| Formula | Space group | System | measured | Functional | Average volume per atom [Å³/atom] |
|---|---|---|---|---|---|
| chromium disulfide (CrS₂) | Fd-3m | - | - | PBEsol | 16.8 |
| ScMn₄Al₈ | I4/mmm | uniaxial [100] strain of +0.5% | unstrained ScMn4Al8 (I4/mmm): volume 14.99 Å³/atom (diffraction) | MACE-MPA-0 (machine-learned potential) | 14.7 |
| Na₂LiTe₃ | Cmcm | - | - | PBEsol | 29.2 |
| LaCu₂Ge₂ | I4/mmm | at p = 8 GPa | - | PET-OMat-S (machine-learned potential) | 17.0 |
| WSSe | P-6m2 | -1% biaxial strain in the (0001) plane | - | GFN1-xTB (tight binding) | 17.6 |
| SrHfNi₄Si₄ | C2/m | (010) plane strained biaxially by +1.5% | - | MACE-MPA-0 (machine-learned potential) | 15.3 |
| Ru3Co2NiCu2 | C222 | - | - | PBEsol | 11.8 |
| Hg₂STe | P-4m2 | uniaxial [001] strain of +0.5% | - | PET-OMAD-S+D3(BJ) (machine-learned potential) | 28.8 |
| B2 CdAu | Pm-3m | - | volume 18.30 Å³/atom (diffraction) | PBEsol | 18.3 |
| Ni3Fe | C2/m | - | Ni3Fe (Pm-3m): volume 11.14 Å³/atom (diffraction) | MACE-MPA-0 (machine-learned potential) | 11.2 |
| InAl2P3 | P3m1 | at 4 GPa | - | MACE-MPA-0+D3(BJ) (machine-learned potential) | 21.0 |
| Lu₄PtCd | F-43m | - | - | SevenNet-0 (machine-learned potential) | 25.1 |
| GeSi2 | C2/m | - | - | MACE-MPA-0 (machine-learned potential) | 21.3 |
| colquiriite-type LiCaCrF₆ | - | moments aligned ferromagnetically | - | PBEsol | 12.1 |
| NaLiC₂ | C2/c | - | - | PET-OMat-S (machine-learned potential) | 15.1 |
| Zr₃Fe₄Si₄ | Immm | - | - | PBE | 14.4 |
| cubic LAO | - | - | volume 11.11 Å³/atom (diffraction) | PBEsol | 10.8 |
| Ba₂ZrPbO₆ | Fm-3m | (111) plane strained biaxially by +1.5% | - | r2SCAN | 15.6 |
| BaSc2B2O7 | R32 | - | - | r2SCAN+rVV10 | 17.7 |
| K2Ge2Cr2O7 | P1 | - | - | PBE+U | 17.5 |
| Fe₅Co₃ | Cmmm | (001) plane strained biaxially by -0.75% | - | PBE | 11.3 |
| TaNb₃N₄ | P-6m2 | - | - | PBEsol | 10.6 |
| FeCo₃ | Cmmm | (001) plane strained biaxially by +2.4% | - | PBEsol | 11.0 |
| ferric vanadate (FeVO₄) | Cmmm | - | FeVO4 (Cmcm): volume 11.86 Å³/atom (diffraction) | SevenNet-0 (machine-learned potential) | 10.5 |